| formula | space group | system | functional | remark | result | experiment |
|---|---|---|---|---|---|---|
| PdCu4 | I4/m | - | MACE-MPA-0 (machine-learned potential) | - | elastic tensor component C44 77.99 GPa; Poisson's ratio (Voigt–Reuss–Hill average) 0.347; aggregate compressional wave velocity V_P 4.697 km/s; speed of sound (shear waves, polycrystal) 2.275 km/s; θ_D from elastic constants 325.8 K | - |
| SbVO4 | I41/amd | - | DFT (LDA) | - | hole effective mass (harmonic mean over directions) 0.483 mₑ | - |
| ZnCrF6 | R-3 | - | B1WC | - | magnetic moment per atom 0.25 μ_B/atom | - |
| TiCu4Al | Cmmm | - | HSEsol | - | lowest optical phonon frequency at Γ (imaginary shown as negative) 43.58 cm^-1 | - |
| Sc2TaZn6 | P6/mmm | - | MS-PBEl | - | density of electronic states g(E) within roughly 0.2 eV on either side of the Fermi level 0.499 states/eV per atom | - |
| Sc6Li2CdGa3 | Immm | - | PET-OMAD-S (machine-learned potential) | - | Voigt–Reuss–Hill shear modulus 37.52 GPa; VRH Young's modulus 94.41 GPa; ω_max(Γ) of the simulation cell 359.9 cm^-1; mixing enthalpy with respect to Fm-3m Sc2CdGa and Fm-3m Sc2LiGa -5.857 meV/atom; Poisson's ratio (Voigt–Reuss–Hill average) 0.258; aggregate compressional wave velocity V_P 5.096 km/s | - |
| In5N4P | R3m | at 5 GPa | DFT-PBEsol | - | lowest optical phonon frequency at Γ (imaginary shown as negative) 31.20 cm^-1 | - |
| CaGeO3 perovskite | Pnma | ε_[001] = -0.5%, uniaxial | DFT-r2SCAN | - | V/N 10.3 Å^3/atom | unstrained CaGeO3 (Pnma): volume = 10.32 Å³/atom (diffraction) |
| Ta2SiGe | Amm2 | - | PET-OMAD-S (machine-learned potential) | - | bulk modulus B_0 184 GPa | - |
| CsIrS2 | R3m | - | DFT-r2SCAN | - | theoretical density 7.170 g/cm^3; mean NN distance 2.652 Å; a-axis lattice constant 3.748 Å; unit-cell parameter c 22.23 Å; Cs-site bond length averaged over the 16 nearest neighbours 3.705 Å | - |
| SrMg3Ag2 | P6/mmm | - | DFT-r2SCAN | - | formation energy from the elements -0.19 eV atom⁻¹ | - |
| MgIn2Se4 | I-42m | biaxially strained by -0.8% in the (110) plane | DFT-HSE06 | - | a-axis lattice constant 5.807 Å; unit-cell parameter c 11.85 Å; theoretical density 4.738 g/cm^3; mean NN distance 2.586 Å; d_min(Mg–first shell) 2.581 Å; longest Mg–X distance (X = first-shell neighbor) 2.583 Å | - |
| In3P2As | P-3m1 | - | DFT-PBEsol | - | density of electronic states g(E) within roughly 0.2 eV on either side of the Fermi level 0.471 states/eV per atom; Voigt–Reuss–Hill shear modulus 36.62 GPa; VRH Young's modulus 95.26 GPa; elastic tensor component C11 127.4 GPa; elastic tensor component C12 51.50 GPa; elastic tensor component C13 61.26 GPa | - |
| wurtzite MgTe | - | biaxially strained by -1.5% in the (0001) plane | HSE12s | - | calculated E_gap 3.35 eV | unstrained MgTe (β, wurtzite, P63mc): band gap = 3.49 eV (direct) |
| Cd3Se2Te | Imm2 | - | DFT-HSE06 | - | formation energy from the elements -0.70 eV atom⁻¹ | - |
| Cu2HgSnSTe2Se | Cm | - | DFT-HSE06 | - | lowest optical phonon frequency at Γ (imaginary shown as negative) 31.28 cm^-1 | - |
| MnCr2Se4 | P-1 | - | PET-OMat-S (machine-learned potential) | doubtful | formation energy from the elements -0.52 eV atom⁻¹ | - |
| ZrNbMn2 | P4/mmm | - | DFT-PBEsol | - | aggregate compressional wave velocity V_P 5.955 km/s; speed of sound (shear waves, polycrystal) 2.988 km/s; θ_D from elastic constants 407.5 K | - |
| CdGa4Bi4Se | R3m | - | MACE-MPA-0 (machine-learned potential) | - | formation energy from the elements -0.11 eV atom⁻¹ | - |
| DyIrSi3 | I4mm | ε_[100] = -1%, uniaxial | MVS | - | calculated E_gap 0.00 eV | - |
| Co2LiSn | Fm-3m | - | DFT-PBEsol | - | formation energy from the elements -0.04 eV atom⁻¹ | - |
| NaBiHf2O6 | Imm2 | ε_[001] = -2%, uniaxial | DFT-HSE06 | - | a-axis lattice constant 5.808 Å; b 7.990 Å; unit-cell parameter c 5.646 Å; theoretical density 8.682 g/cm^3; mean NN distance 2.114 Å; d_min(Bi–first shell) 2.308 Å | - |
| GeBr4 | I-42m | in the SiBr4 lattice | M06-SX | - | calculated E_gap 4.79 eV | - |
| VRuPtAu | Pmmm | +3% biaxial strain in the (100) plane, other dimensions held | DFT-r2SCAN | doubtful; without LO-TO splitting | maximum zone-center phonon frequency (no LO-TO splitting) 181 cm^-1 | - |
| MoRuRhSi | I4/mmm | - | DFT-PBEsol | doubtful: the cell and its end members may not have kept one structure | mixing enthalpy with respect to P4/mmm MoRu2Si and P4/mmm MoRh2Si -27.68 meV/atom | - |
| Na2CdZnP2 | P-6m2 | - | DFT-PBEsol | doubtful: the gap is so narrow that the bands may be inverted | hole effective mass (harmonic mean over directions) 0.127 mₑ | - |
| CaZrV2O8 | I-4m2 | - | DFT-PBEsol | - | formation energy from the elements -2.89 eV atom⁻¹ | - |
| Si2ZrTiO8 | Cmm2 | - | MS-PBEl | - | V/N 9.8 Å^3/atom | - |
| InGeTe3 | R-3 | - | DFT (LDA) | - | formation energy from the elements -0.18 eV atom⁻¹ | - |
| TiTaWRu3 | P3m1 | - | SOGGA | - | formation energy from the elements -0.21 eV atom⁻¹ | - |
| Er3InO | Pm-3m | - | DFT-PBEsol | - | V/N 21.2 Å^3/atom | - |
| Pb4SiGe5 | Cm | - | DFT-PBEsol | - | lowest optical phonon frequency at Γ (imaginary shown as negative) 27.36 cm^-1 | - |